Mn7Cs2As4Te2 (Cmm2, orthorhombic)
functional: r2SCAN+rVV10
volume: 25.8 Å^3/atom

TiNb4 (I4/mmm)
functional: DFT (PBE)
enthalpy of formation: 0.03 eV atom⁻¹

Fe5(OH)3F7 (P1)
functional: r2SCAN+U
remark: the magnetic order is undecided
maximum on-site magnetic moment: 3.46 Bohr magnetons
volume magnetization μ_0M: 0.72 T
E(lowest non-FM order) − E(FM): -11 meV per magnetic atom

Hf3Te2 (I4/mmm)
functional: r2SCAN+rVV10
G-modulus: 38 GPa
elastic modulus (E): 93 GPa

Au3IrI6 (R-3)
functional: r2SCAN+rVV10
enthalpy of formation: -0.07 eV atom⁻¹

YCr3Ti4O12 (Im-3)
functional: r2SCAN+U
enthalpy of formation: -2.94 eV atom⁻¹

FeIBr (Cm)
functional: r2SCAN+U
maximum on-site magnetic moment: 3.64 Bohr magnetons
volume magnetization μ_0M: 0.00 T
E(lowest non-FM order) − E(FM): -1 meV per magnetic atom

B2 ScMg (Pm-3m)
functional: r2SCAN meta-GGA
enthalpy of formation: -0.04 eV atom⁻¹

2H-lead iodide (P-3m1, trigonal)
functional: HSEsol
net spin moment: 0.00 μB/atom

strontium magnesium molybdate (Sr2MgMoO6) (I4/m, tetragonal)
functional: HSE06 hybrid DFT
calculated minimum vertical gap between the valence and conduction bands: 3.67 eV
theoretical density: 5.31 g cm⁻³
formation energy with respect to competing phases: -17 meV atom⁻¹
lab value: band gap = 2.7 eV (powder, diffuse reflectance)

MgBeP2O7 (P1)
functional: HSE06 hybrid DFT
net spin moment: 0.00 μB/atom

smithsonite (ZnCO3) (R-3c)
functional: DFT (PBE)
net spin moment: 0.00 μB/atom

HfEuSbO6 (P312, trigonal)
functional: r2SCAN meta-GGA
volume: 13.6 Å^3/atom

La2Ni9Zn8 (R-3m)
functional: r2SCAN meta-GGA
theoretical density: 8.29 g cm⁻³
cohesive energy per atom: 3.55 eV atom⁻¹
Fermi-level density of states: 0.412 per eV per atom

Mn6BiO8 (Fm-3m, cubic)
functional: r2SCAN meta-GGA
theoretical density: 6.13 g cm⁻³
formation energy with respect to competing phases: 356 meV atom⁻¹
cohesive energy per atom: 4.55 eV atom⁻¹
Fermi-level density of states: 0.19 per eV per atom

Mg3SiO4F2 (Pnma, orthorhombic)
functional: r2SCAN meta-GGA
volume: 10.5 Å^3/atom
lab value: volume = 10.38 Å³/atom (296 K, diffraction)